Simulation summary

CaLa2Ni6 (space group P-3m1) / r²SCAN / E<sub>f</sub> -0.22 eV per atom
tetragonal TlAgTe<sub>2</sub> (space group P4/nmm, #129) / r2SCAN+rVV10 / E<sub>f</sub> -0.19 eV per atom; vs measured: TlAgTe2 (I-4m2): formation enthalpy = -62.1 kJ/mol (298 K, EMF)
tetragonal Al<sub>12</sub>Pb (space group I4/mmm, #139) / r²SCAN / E<sub>f</sub> 0.13 eV per atom
trigonal CoAl<sub>2</sub>F<sub>9</sub> (space group P-3m1, #164) / r²SCAN / E<sub>f</sub> -3.26 eV per atom
hexagonal Ba<sub>2</sub>Ca<sub>3</sub>Al<sub>5</sub>Si<sub>5</sub> (space group P-6m2, #187) / r²SCAN / E<sub>f</sub> -0.46 eV per atom
orthorhombic VAsO<sub>4</sub> (space group Pbcn, #60) / r2SCAN+rVV10 / E<sub>f</sub> -1.87 eV per atom
TlWCl6 (space group Cm) / r²SCAN / E<sub>f</sub> -1.12 eV per atom
orthorhombic Lu<sub>2</sub>Mo<sub>3</sub>O<sub>12</sub> (space group Pbcn, #60) / PBE0 / E<sub>f</sub> -2.58 eV per atom
YPdSn2 (space group Cmcm) / r²SCAN / E<sub>f</sub> -0.71 eV per atom
ZnMoO4 (space group C2/m) / HSE / E<sub>f</sub> -1.82 eV per atom; vs measured: ZnMoO4 (P-1): formation enthalpy = -1.9687 eV/atom
NdNi2Al3 (space group P6/mmm, hexagonal) / r²SCAN / E<sub>f</sub> -0.62 eV per atom
SrLu7W8O32 (space group P1) / r2SCAN+U / E<sub>f</sub> -2.91 eV per atom
rhombohedral Hf<sub>2</sub>TiN<sub>2</sub> (space group R-3m, #166) / r²SCAN / E<sub>f</sub> -1.57 eV per atom
triclinic CoSi<sub>15</sub>(CN<sub>2</sub>)<sub>8</sub>N<sub>16</sub> (space group P1, #1) / r²SCAN / E<sub>f</sub> -0.67 eV per atom
orthorhombic Sb<sub>2</sub>O<sub>2</sub>Se (space group Pnnm, #58) / HSE / E<sub>f</sub> -0.79 eV per atom
triclinic Ca<sub>16</sub>TiSn<sub>15</sub>O<sub>48</sub> (space group P-1, #2) / r2SCANh / E<sub>f</sub> -2.56 eV per atom
PdPt8 (space group I4/mmm) / r²SCAN / E<sub>f</sub> -0.01 eV per atom
CsCl-type CsI, spin-paired calculation / r²SCAN / E<sub>f</sub> -1.78 eV per atom; vs measured: CsI (B2, Pm-3m): formation enthalpy = -346.6 kJ/mol (298.15 K)
triclinic Ag<sub>3</sub>Hf<sub>2</sub>F<sub>14</sub> (space group P-1, #2) / r²SCAN / E<sub>f</sub> -2.75 eV per atom
La<sub>4</sub>Ga<sub>2</sub>O<sub>9</sub> cuspidine / r2SCAN+rVV10 / E<sub>f</sub> -3.26 eV per atom
tetragonal RaSc<sub>2</sub>O<sub>2</sub> (space group I4/mmm, #139) / r2SCAN+rVV10 / E<sub>f</sub> -2.42 eV per atom
YZnPO (space group R-3m) / r²SCAN / E<sub>f</sub> -2.09 eV per atom
hexagonal CsSc(SeO<sub>3</sub>)<sub>2</sub> (space group P6<sub>3</sub>, #173) / r2SCAN+rVV10 / E<sub>f</sub> -1.93 eV per atom
monoclinic Y<sub>4</sub>C<sub>2</sub>I<sub>5</sub> (space group C2/m, #12) / r2SCAN+rVV10 / E<sub>f</sub> -1.26 eV per atom